Calculations on the Ir 4f XPS peak of tetragonal HfIr₃Sc₂ in P4/mmm (reference: iridium, in space group 225) with DFT (r2SCAN) yield a binding energy relative to the Fermi level of 60.31 eV, a BE shift of -0.49 eV, a core-level shift excluding final-state screening of -0.61 eV and a final-state screening contribution to the chemical shift of 0.12 eV.
Calculations on trigonal ordered Mg₀.₅Zn₀.₅Se₀.₅S₀.₅ in P3m1 with DFT (r2SCAN) (remark: signs depend on the cell's orientation) yield a piezoelectric coefficient d15 of 7.0 pC/N, a piezoelectric coefficient d22 of 1.9 pC/N, a piezoelectric coefficient d31 of 2.8 pC/N and a piezoelectric coefficient d33 of -5.6 pC/N.
With DFT (r2SCAN), we obtain for Rb2SrP2O7 in C2/c a volume of 16.3 Å³ per atom. As measured, it has a volume of 16.19 Å³/atom (diffraction).
With DFT (r2SCAN), we obtain for orthorhombic AsPSnZn in I2₁2₁2₁ a stiffness coefficient c11 of 101 GPa, a stiffness coefficient c12 of 50.7 GPa, a stiffness coefficient c13 of 50.3 GPa, a stiffness coefficient c22 of 103 GPa, a stiffness coefficient c23 of 50.0 GPa and a stiffness coefficient c33 of 105 GPa.
With DFT (r2SCAN), we obtain for hexagonal BaPd₅ in P6/mmm a sum of the 0 K compliance matrix elements S11 and S12 of 7.10 1/TPa, an elastic compliance constant s13 at T = 0 K of -3.27 1/TPa and an elastic compliance constant s33 at T = 0 K of 8.18 1/TPa.
Calculations on the In 3d core level of In3GaP4 in P-43m (reference: indium, in space group 139) with DFT (r2SCAN) yield a core-level-to-VBM binding energy difference of 443.77 eV, a BE shift of -0.13 eV, a core-level shift excluding final-state screening of -0.73 eV and a final-state screening contribution to the chemical shift of 0.61 eV.
Calculations on negative charge carriers (e⁻) in claudetite II (arsenic trioxide) with HSE06 with spin–orbit coupling yield a Seebeck coefficient (1e+18 cm⁻³ doping, 900 K) of -732 μV/K, a Seebeck coefficient (1e+19 cm⁻³ doping, 900 K) of -534 μV/K, a Seebeck coefficient (1e+20 cm⁻³ doping, 900 K) of -338 μV/K and a Seebeck coefficient (1e+21 cm⁻³ doping, 900 K) of -157 μV/K.
Calculations on monoclinic F₄MnZn in P2₁/c with r2SCAN+U yield a one-dimensional rms displacement of Zn atoms at 0 K of 0.043 angstrom, a one-dimensional rms displacement of Mn atoms at 0 K of 0.045 angstrom and a one-dimensional rms displacement of F atoms at 0 K of 0.065 angstrom.
Calculations on trigonal AlBaGeH in P3m1 with DFT (r2SCAN) yield a Fröhlich α (electrons) of 0.362, a polaronic binding energy of a conduction electron of 13 meV, an electron polaron mass of 0.34 m0, a Fröhlich α (holes) of 0.513, a hole polaron binding energy of 19 meV and a m* (hole polaron) of 0.80 m0.
Calculations on the Pt 4f XPS peak of orthorhombic MoPt₂ in Immm (reference: platinum, in space group 225) with DFT (r2SCAN) yield a binding energy relative to the Fermi level of 72.01 eV, a BE shift of 0.94 eV, a core-level shift excluding final-state screening of 0.51 eV and a final-state screening contribution to the chemical shift of 0.42 eV.
Calculations on electrons in Ag3InAl2Se6 in I-4 with r2SCAN with spin–orbit coupling yield a Seebeck coefficient (1e+18 cm⁻³ doping, 300 K) of -251 μV/K, a Seebeck coefficient (1e+19 cm⁻³ doping, 300 K) of -93 μV/K and a Seebeck coefficient (1e+20 cm⁻³ doping, 300 K) of -24 μV/K.
With hybrid DFT (HSE06), we obtain for orthorhombic MnO₅Sr₂Ti in Ima2 an ion-clamped dielectric constant of 4.31, an index of refraction of 2.08, an optical anisotropy Δn of 0.065, a sub-bandgap reflectance of 0.122 and an electronic polarizability of 15.5 Å³ per formula unit.